First-principles data

With PBE, we obtain for Mo2RuCu (P4mm) a mean density of states in a window of roughly ±0.2 eV centred on EF of 1.007 states/eV per atom and an average Fermi velocity of 2.611 10⁵ m/s.

Calculations on B2 RuTa (Pm-3m) with PBE (remark: without LO-TO splitting) yield a highest phonon wavenumber at q = 0 (without LO–TO splitting) of 136 cm-1.

With MACE-MPA-0 (machine-learned potential), we obtain for rhombohedral BiAlO3 an average volume per atom of 11.6 A^3/atom.

Calculations on KBr (Pm-3m) (on the lattice of TlBr) with r²SCAN (remark: without LO-TO splitting) yield a highest phonon wavenumber at q = 0 (without LO–TO splitting) of 89 cm-1. In the lab, KBr (Fm-3m) shows a highest zone-centre phonon of 115 cm⁻¹ (film, far-infrared transmission).

With rSCAN, we obtain for VTaGe4 (Pmc2_1) a calculated VBM–CBM gap of 0.00 eV.

Calculations on cristobalite-like BPO4 (biaxial ε∥ = +0.8%, (001) plane) with MACE-MPA-0+D3(BJ) (machine-learned potential) yield an average volume per atom of 10.7 A^3/atom. Experiment gives unstrained BPO4 (I-4) a volume of 10.38 Å³/atom (diffraction).

Calculations on In2Ga3N5 (R3m) (-2.4% biaxial strain in the (0001) plane) with PBEsol yield an energy relative to the unstrained structure of 16.46 meV atom⁻¹ and a half-trace of the in-plane stress tensor (compression negative) of -8.591 GPa.

Calculations on BaHg2Si2Se7 (Pc) with r²SCAN (remark: doubtful: it includes the strain energy of another functional's geometry) yield an E_f of -0.68 eV/atom.

Calculations on ordered Si0.625Ge0.375 (P-43m) (-1.5% uniaxial strain parallel to [110]) with SevenNet-0 (machine-learned potential) (remark: without LO-TO splitting) yield a highest phonon wavenumber at q = 0 (without LO–TO splitting) of 371 cm-1.

Calculations on Mg2GeO2Se2 (Cm) (-3% uniaxial strain parallel to [010]) with PBEsol yield an average volume per atom of 19.5 A^3/atom.

With PET-OMat-S (machine-learned potential), we obtain for TiWCN (P3) a lowest optical phonon frequency at Γ (imaginary shown as negative) of 105.5 cm-1.

Calculations on ordered Al0.5InGa0.5Se3 (R3) with PBE+D3 (remark: doubtful) yield a mean density of states in a window of roughly ±0.2 eV centred on EF of 0.013 states/eV per atom.

Calculations on LiAuS2 (P1) with PBE yield an energy per atom referenced to the C2/c atomic arrangement of 31.26 meV atom⁻¹.

Calculations on MnFeB2 (P2_1/m) with MACE-MPA-0 (machine-learned potential) (remark: without LO-TO splitting) yield a highest phonon wavenumber at q = 0 (without LO–TO splitting) of 722 cm-1.

Calculations on ordered AgTa0.5Nb0.5O3 (P4/m) with MACE-MPA-0 (machine-learned potential) yield a modulus of rigidity (Hill average) of 78.79 GPa, an aggregate Young's modulus Y (VRH) of 203.0 GPa, an elastic stiffness constant C11 of 237.2 GPa, an elastic stiffness constant C12 of 115.9 GPa, an elastic stiffness constant C13 of 93.96 GPa and an elastic stiffness constant C33 of 371.9 GPa.

Calculations on ordered ZnS0.5Te0.5 (P6_3mc) (P3m1 configuration, 50% heteroatomic pairs) with PET-MAD-S 1.6 (machine-learned potential) yield an average volume per atom of 23.9 A^3/atom.

With RPBE, we obtain for MoCo2 (Fd-3m) (remark: doubtful: it includes the strain energy of another functional's geometry) an E_f of 0.10 eV/atom.

Calculations on GaB4P5 (Imm2) (at 0.5 GPa) with PBEsol yield a calculated direct gap Eg,dir of 0.228 eV.

Calculations on InBP2 (R3m) (biaxial ε∥ = -1%, (0001) plane) with LDA yield a mean density of states in a window of roughly ±0.2 eV centred on EF of 0.145 states/eV per atom, an energy relative to the unstrained structure of 1.665 meV atom⁻¹ and a half-trace of the in-plane stress tensor (compression negative) of -1.339 GPa.

With PBE, we obtain for a sheet of FeTaSe4 (+3.6% uniaxial strain along a shortest lattice vector, other dimensions held) a ⟨dNN⟩ of 2.463 Å, a vertical height h between the lowest and highest atoms of 3.312 Å, a shortest Fe–X distance (X in the first shell) of 2.428 Å and a maximum first-shell Fe–neighbour separation r_max of 2.468 Å.

Calculations on Rb2FBr (P4/mbm) (+1% uniaxial strain along [100]) with PBE yield a unit-cell parameter c of 3.934 Å, a ρ of 3.437 g/cm³, a ⟨dNN⟩ of 2.966 Å, a shortest F–X distance (X in the first shell) of 2.753 Å, a maximum first-shell F–neighbour separation r_max of 2.753 Å and a mean strain normal to the load axis of -0.130 %.

Calculations on LiCuIBr (R3m) with PBE (remark: doubtful) yield a static dielectric constant of 7.5.

Calculations on HfZr2CN2 (P3m1) with vdW-DF-cx (remark: doubtful: it includes the strain energy of another functional's geometry) yield an E_f of -1.85 eV/atom.

Calculations on ZrNb4C2N3 (R3m) (biaxial ε∥ = +0.8%, (0001) plane) with PBEsol yield an a-axis lattice constant of 3.168 Å, a unit-cell parameter c of 38.26 Å, a ρ of 7.923 g/cm³, a ⟨dNN⟩ of 2.208 Å, a shortest Nb–X distance (X in the first shell) of 2.185 Å and a maximum first-shell Nb–neighbour separation r_max of 2.261 Å.

Calculations on ordered YIn1.5Ga0.5N3 (Cm) with PET-MAD-S 1.6 (machine-learned potential) yield a modulus of rigidity (Hill average) of 43.03 GPa, an aggregate Young's modulus Y (VRH) of 116.2 GPa, a polycrystalline Poisson's ratio ν (Hill average) of 0.350, a polycrystalline longitudinal sound velocity of 5.597 km/s, a transverse elastic wave velocity in the polycrystal of 2.686 km/s and a Debye temperature derived from elastic moduli of 359.2 K.

With PBEsol, we obtain for BeZnSeTe (P3m1) an E_f of -0.44 eV/atom.

Calculations on BaIn2 (P4/nmm) with RPBE (remark: without LO-TO splitting) yield a highest phonon wavenumber at q = 0 (without LO–TO splitting) of 116 cm-1.

With PBE+U, we obtain for K2FeV2O7 (P-42_1m) an a-axis lattice constant of 8.763 Å and a unit-cell parameter c of 5.626 Å.

With PBEsol, we obtain for ordered Zr0.25Ti0.75O2 (C222) an a-axis lattice constant of 5.405 Å, a unit-cell parameter b of 9.893 Å, a unit-cell parameter c of 5.414 Å, a ρ of 4.162 g/cm³, a ⟨dNN⟩ of 1.939 Å and a shortest O–X distance (X in the first shell) of 1.908 Å.

With PBE+D3(BJ), we obtain for SiS2 (P21/c) a lowest optical phonon frequency at Γ (imaginary shown as negative) of 80.43 cm-1, an average electronic part of the relative permittivity of 4.798 and a static refractive index n(0) averaged over directions of 2.190.

With PET-OMat-S (machine-learned potential), we obtain for Bi2ScFeO6 (R3) an average volume per atom of 13.5 A^3/atom.

Calculations on PdNiGe2 (Pmn2_1) (biaxial ε∥ = -2.4%, (010) plane) with PBE yield an average volume per atom of 15.0 A^3/atom.